DFT results

With PET-MAD-S 1.6 (machine-learned potential), we obtain for B2 cobalt aluminide (+1.5% [001] uniaxial strain) (remark: without LO-TO splitting) a highest Γ-point phonon frequency of 349 cm⁻¹. With PET-OMat-S (machine-learned potential), we obtain for Cu₄NH (space group P4̄3m, #215) (+2.4% equibiaxial strain in (001)) (remark: without LO-TO splitting) a highest Γ-point phonon frequency of 1223 cm⁻¹. With MACE-MPA-0 (machine-learned potential), we obtain for HfSnS₄ (space group Cm, #8) (remark: without LO-TO splitting) a highest Γ-point phonon frequency of 351 cm⁻¹. Calculations on CsCdI₂Br (space group Pmmm, #47) with DFT (LDA) (remark: without LO-TO splitting) yield a highest Γ-point phonon frequency of 170 cm⁻¹. In experiments on SiO2 (P42/mnm), the highest zone-centre phonon is 966.2 cm⁻¹ (Raman). With DFT-PBE, we obtain for fluorite silica (remark: without LO-TO splitting) a highest Γ-point phonon frequency of 602 cm⁻¹. Calculations on In3GaN3As (space group P3m1) (+2% biaxial strain in the (11-20) plane, other dimensions held) with SevenNet-0 (machine-learned potential) (remark: doubtful: it relaxed to a cell whose proportions differ from the given one's by over 8%; without LO-TO splitting) yield a highest Γ-point phonon frequency of 472 cm⁻¹. Calculations on ordered W₀.₅Mo₀.₅N (space group Pmm2, #25) (+3% biaxial strain in (001), no Poisson relaxation) with PET-OMAD-S (machine-learned potential) (remark: without LO-TO splitting) yield a highest Γ-point phonon frequency of 523 cm⁻¹. Calculations on SnHgSeTe (space group R3m, #160) with rVV10 (remark: without LO-TO splitting) yield a highest Γ-point phonon frequency of 116 cm⁻¹.